Task: estimate the GGA-PBEsol result for L11 NiCu (remark: doubtful).
Answer: density of states within about 0.2 eV of the Fermi energy 0.837 states/eV per atom and near-EF spin polarization -21.68 %

Experiment gives unstrained Te (hexagonal (trigonal) tellurium, P3121) a highest zone-centre phonon of 141.1 cm⁻¹ (Raman).
Q: What does revPBE give for trigonal Te (-1.6% [1-100] uniaxial strain) (remark: doubtful: the differences between the cells may be largely numerical noise or rounding; without LO-TO splitting)?
A: The highest optical phonon frequency at Γ is 140 cm^-1.

In the lab, HfSiO4 (amorphous) shows a band gap of 6.0 eV.
Task: estimate the HSE result for HfSiO4 (space group I41md, tetragonal).
Answer: theoretical band-gap energy 5.10 eV

Task: estimate the HSE06@PBE result for a two-dimensional crystal of Bi2In2As3Br3.
Answer: theoretical smallest direct gap 1.151 eV

Q: What does r²SCAN give for ScCrH2 (space group Pmmm, orthorhombic) (lattice fixed to that of ScVH2)?
A: The density of states within about 0.2 eV of the Fermi energy is 0.342 states/eV per atom, the Fermi-surface average of vF is 3.673 10⁵ m/s, the near-EF spin polarization is -10.90 % and the maximum site-projected spin moment is 2.123 Bohr magnetons.

Q: What does r²SCAN give for CsCl-type TiFe?
A: The density of states within about 0.2 eV of the Fermi energy is 0.192 states/eV per atom and the Fermi-surface average of vF is 5.873 10⁵ m/s.

Q: What does PBEsol+U give for ordered Cd0.5Zn0.5WO4 (space group P2, monoclinic) (ε_biax = +1.6% in the (100) plane)?
A: The average volume per atom is 11.8 Å³ per atom.

In experiments on unstrained MgTiO3 (R-3), the volume is 10.25 Å³/atom (diffraction).
Q: What does MACE-MPA-0+D3(BJ) (machine-learned potential) give for MgTiO3 (space group C2/m, monoclinic) (ε_biax = +1% in the (001) plane)?
A: The average volume per atom is 10.7 Å³ per atom.

Q: What does GGA-PBEsol give for ordered Zn0.5Cd0.5Ge0.5Si0.5O3 (space group R3, rhombohedral) (+2% [0001] uniaxial strain)?
A: The CBM effective mass is 0.25 m₀.

Q: What does GGA-PBE give for ordered Sn0.5Si0.5C (space group P-4m2, tetragonal) (ε_biax = +1.6% in the (001) plane)?
A: The lowest zone-center optical phonon frequency (negative if imaginary) is 231.7 cm^-1, the average electronic part of the relative permittivity is 8.733 and the directionally averaged long-wavelength refractive index is 2.955.

Q: What does GGA-PBEsol give for YAl3 (space group Fm-3m, cubic)?
A: The lowest zone-center optical phonon frequency (negative if imaginary) is 154.8 cm^-1.

Q: What does GFN1-xTB (tight binding) give for ZrSi5N8 (space group Pm, monoclinic) (ε_biax = -1.6% in the (100) plane)?
A: The strain energy is 4.670 meV/atom and the average in-plane stress (tensile positive) is -3.934 GPa.

Task: estimate the HSEsol result for Nb2WVO8 (space group Cmm2, orthorhombic) (-4.5% biaxial (001) strain at constant perpendicular cell length).
Answer: maximum site-projected spin moment 1.982 Bohr magnetons

Q: What does DFT-LDA give for a two-dimensional crystal of PtSeTe (biaxial in-plane strain ε = -0.5%) (remark: doubtful)?
A: The workfunction is 5.27 eV.

Q: What does PET-OMAD-S (machine-learned potential) give for GaAlAsBi (space group Pmm2, orthorhombic)?
A: The compression modulus is 51 GPa.

Task: estimate the LAK result for Hf2TiS6 (space group C2/m, monoclinic) (ε_biax = -2% in the (001) plane).
Answer: hole effective mass (harmonic mean over directions) 0.348 m₀